Within DFT (PBEsol), orthorhombic Ag2Bi2TeSCl4 (Amm2) is found to have a calculated E_gap of 1.35 eV. zinc-blende SnGe was studied in LDA (VWN), where its calculated E_gap equals 0.00 eV. Within hybrid DFT (HSE06), 2H-SiC is found to have a calculated E_gap of 3.16 eV. Experiment gives it a band gap of 3.35 eV (2H, indirect). tetragonal TlS (I4/mcm) was studied in mBJ, where its calculated E_gap equals 1.16 eV. As measured, TlS (I4/mcm) has a band gap of 0.9 eV. Within HSE06@PBE, a 2D slab of 2H-SnS2 (P-3m1) (layer number N = 1) is found to have a calculated E_gap of 2.43 eV. Experiment gives SnS2 (P-3m1) a band gap of 2.27 eV (monolayer). monoclinic Au4Pb2AsP2Sb (Cm) was studied in RPBE, where its calculated E_gap equals 0.00 eV. A (100) slab of orthorhombic SnSi2CGe2 (Imm2) (d_slab = 3.8 Å) was studied in DFT (PBEsol), where its calculated E_gap equals 0.81 eV. The (010) surface of FeB-type YPt (Pnma) (9.0 Å film) was studied in r²SCAN+rVV10, where its calculated E_gap equals 0.00 eV. Within revPBE, trigonal GaAl2P3 (P3m1) is found to have a calculated E_gap of 1.65 eV. Within hybrid DFT (HSE06), cubic BaEu3O4 (Pm-3m) is found to have a calculated E_gap of 0.64 eV. tetragonal SrCa3Hg2Sn2 (P-4m2) was studied in BLYP (remark: doubtful: the gap is so narrow that the bands may be crossed or inverted), where its calculated E_gap equals 0.11 eV. rhombohedral InGaO3 (R-3) was studied in DFT (PBEsol), where its calculated E_gap equals 1.75 eV. Experimentally, InGaO3 (β-Ga2O3 type, C2/m) has a band gap of 3.3 eV (approximate). Within MS2, monoclinic LiAlSi2O6 (C2/c) is found to have a calculated E_gap of 5.83 eV. tetragonal IrGa3 (P4_2/mnm) was studied in SCAN, where its calculated E_gap equals 0.17 eV. The (101) surface of FeGe2 (I4/mcm) (7.5 Å film) was studied in DFT (PBE) (remark: not the ground state), where its calculated E_gap equals 0.00 eV. When bulk FeGe2 (I4/mcm) is measured, the band gap is 0 eV (metallic, no gap). cubic Ba3Sr (Fm-3m) was studied in rSCAN, where its calculated E_gap equals 0.00 eV.